formula & space group & system & experiment & theory & remark & result \\
\hline
RhCoNi2Pt2 & #1 & with the lattice vectors of RhCoNi2Ag2 & - & r²SCAN & doubtful: it relaxed to a cell whose proportions differ from the given one's by over 8% & density of electronic states g(E) within roughly 0.2 eV on either side of the Fermi level 0.924 states/eV per atom; spin polarization around the Fermi energy -62.40 %; maximum local spin moment 2.227 Bohr magnetons \\
Mg4TaAg5 & #123 & - & - & WC & - & density of electronic states g(E) within roughly 0.2 eV on either side of the Fermi level 0.421 states/eV per atom \\
CuW8 & #139 & - & - & SG4 & - & density of electronic states g(E) within roughly 0.2 eV on either side of the Fermi level 0.764 states/eV per atom \\
ScInGa2N4 & #123 & - & - & GGA-PBEsol & - & density of electronic states g(E) within roughly 0.2 eV on either side of the Fermi level 0.086 states/eV per atom \\
MgLaCo2Sb2 & #164 & - & - & PBEsol+SOC & - & density of electronic states g(E) within roughly 0.2 eV on either side of the Fermi level 0.663 states/eV per atom \\
Ti5RuFe4 & #123 & - & - & GGA-PBEsol & - & density of electronic states g(E) within roughly 0.2 eV on either side of the Fermi level 0.336 states/eV per atom \\
Ti4NiAg & #123 & +2% isotropic strain within the (110) plane & - & DFT-LDA & - & density of electronic states g(E) within roughly 0.2 eV on either side of the Fermi level 0.766 states/eV per atom \\
Sr2Pt4SnGeSi2 & #115 & at 4 gigapascals & - & r²SCAN & - & density of electronic states g(E) within roughly 0.2 eV on either side of the Fermi level 0.385 states/eV per atom \\
Ti3Cu4 & #139 & - & ordered moment = 0.17 μB (single crystal, for Ti, 5 K, single-crystal neutron diffraction) & r²SCAN & - & density of electronic states g(E) within roughly 0.2 eV on either side of the Fermi level 0.381 states/eV per atom; spin polarization around the Fermi energy -8.62 %; maximum local spin moment 0.397 Bohr magnetons \\
Hf3S5Te & #156 & - & - & HSE & - & density of electronic states g(E) within roughly 0.2 eV on either side of the Fermi level 0.148 states/eV per atom \\
ScCrIr6 & #123 & - & - & HSE & - & density of electronic states g(E) within roughly 0.2 eV on either side of the Fermi level 0.400 states/eV per atom \\
PtTlSe & C2/m & - & - & GGA-PBEsol & - & density of electronic states g(E) within roughly 0.2 eV on either side of the Fermi level 0.189 states/eV per atom \\
Hf4BO3 & #221 & with the lattice vectors of Hf4BN3 & - & r²SCAN & - & density of electronic states g(E) within roughly 0.2 eV on either side of the Fermi level 0.417 states/eV per atom \\
Au4Mn2Li3 & #12 & - & - & r²SCAN & - & density of electronic states g(E) within roughly 0.2 eV on either side of the Fermi level 0.344 states/eV per atom; spin polarization around the Fermi energy -24.54 %; maximum local spin moment 3.996 Bohr magnetons \\
FePtAuCu & I-4m2 & - & - & DFT-LDA & - & density of electronic states g(E) within roughly 0.2 eV on either side of the Fermi level 0.862 states/eV per atom; Fermi-surface average of vF 2.627 10⁵ m/s; spin polarization around the Fermi energy -72.02 %; maximum local spin moment 2.886 Bohr magnetons; E_MAE (easy axis > 0) -0.564 meV atom⁻¹; magneto-crystalline anisotropy energy (MAE) per volume (positive values favour an easy axis) -6.665 MJ/m³ \\
Na2FeRuS6 & R-3 & - & - & DFT-LDA & - & density of electronic states g(E) within roughly 0.2 eV on either side of the Fermi level 0.802 states/eV per atom; spin polarization around the Fermi energy 7.39 %; maximum local spin moment 1.736 Bohr magnetons \\
HfPtGe & P-62m & - & - & WC & - & density of electronic states g(E) within roughly 0.2 eV on either side of the Fermi level 0.358 states/eV per atom \\
Ni3Mg & #139 & with the lattice vectors of Pd3Mg & - & GGA-PBEsol & doubtful: the average over energy may be far from the value at the Fermi level itself, and can even change the other way & density of electronic states g(E) within roughly 0.2 eV on either side of the Fermi level 1.435 states/eV per atom \\
MgLa3O & #221 & - & - & OFR2 & - & density of electronic states g(E) within roughly 0.2 eV on either side of the Fermi level 0.785 states/eV per atom \\
SmCsSe2 & #166 & - & - & HISS & - & density of electronic states g(E) within roughly 0.2 eV on either side of the Fermi level 0.621 states/eV per atom; spin polarization around the Fermi energy 99.90 %; maximum local spin moment 5.438 Bohr magnetons \\
Cu3BS4 & #121 & - & - & r²SCAN & - & density of electronic states g(E) within roughly 0.2 eV on either side of the Fermi level 0.606 states/eV per atom \\
Sn4Pb & #164 & with the lattice vectors of In4Pb & - & HSE & - & density of electronic states g(E) within roughly 0.2 eV on either side of the Fermi level 0.476 states/eV per atom \\
fcc rhodium & - & -1.2% [111] uniaxial strain & - & HSE & - & density of electronic states g(E) within roughly 0.2 eV on either side of the Fermi level 0.870 states/eV per atom; Fermi-surface average of vF 8.148 10⁵ m/s; strain energy per atom 2.958 meV atom⁻¹; uniaxial stress σ (positive in tension) -6.051 GPa \\
Mg4Pd3In & #123 & -2.4% [001] uniaxial strain & - & GGA-PBEsol & - & density of electronic states g(E) within roughly 0.2 eV on either side of the Fermi level 0.338 states/eV per atom; strain energy per atom 0.856 meV atom⁻¹; uniaxial stress σ (positive in tension) -0.814 GPa \\